{"compound": "rhombohedral Sc8P3NS4", "space_group": "R-3m", "method": "r2SCAN", "cell volume per atom [Å³ per atom]": 17.4}
{"compound": "monoclinic tantalum nickel sulfide (TaNi2S3)", "space_group": "P21/m", "method": "r²SCAN+rVV10", "cell volume per atom [Å³ per atom]": 17.1}
{"compound": "Rb2NbSBr5", "space_group": "I4mm", "method": "r²SCAN+rVV10", "cell volume per atom [Å³ per atom]": 31.2}
{"compound": "2H-MnBaO3", "space_group": "P63/mmc", "method": "r²SCAN+U", "cell volume per atom [Å³ per atom]": 13.7, "measured": "volume 13.54 Å³/atom (diffraction)"}
{"compound": "cubic Mg3Bi intermetallic", "space_group": "Pm-3m", "method": "r2SCAN", "cell volume per atom [Å³ per atom]": 24.0}
{"compound": "orthorhombic TiEu2SbO7", "space_group": "Ima2", "method": "r2SCAN", "cell volume per atom [Å³ per atom]": 12.8}
{"compound": "monoclinic lithium barium protactinium selenide (LiBaPaSe3)", "space_group": "P21/m", "method": "r²SCAN+rVV10", "cell volume per atom [Å³ per atom]": 27.4}
{"compound": "orthorhombic barium magnesium scandium selenide (Ba2MgScSe5)", "space_group": "Cmc21", "method": "r²SCAN+rVV10", "cell volume per atom [Å³ per atom]": 28.0}
{"compound": "tetragonal TaNb2Ir intermetallic", "space_group": "P42/mmc", "method": "r2SCAN", "cell volume per atom [Å³ per atom]": 17.0}
{"compound": "tetragonal Fe4Pd5 intermetallic", "space_group": "I4/mmm", "method": "r2SCAN", "cell volume per atom [Å³ per atom]": 13.9}
{"compound": "K3ErBi2S6", "space_group": "C2/m", "method": "r²SCAN+rVV10", "cell volume per atom [Å³ per atom]": 26.2}
{"compound": "monoclinic cobalt rhodium arsenide (CoRhAs6)", "space_group": "C2/m", "method": "r2SCAN", "cell volume per atom [Å³ per atom]": 18.2}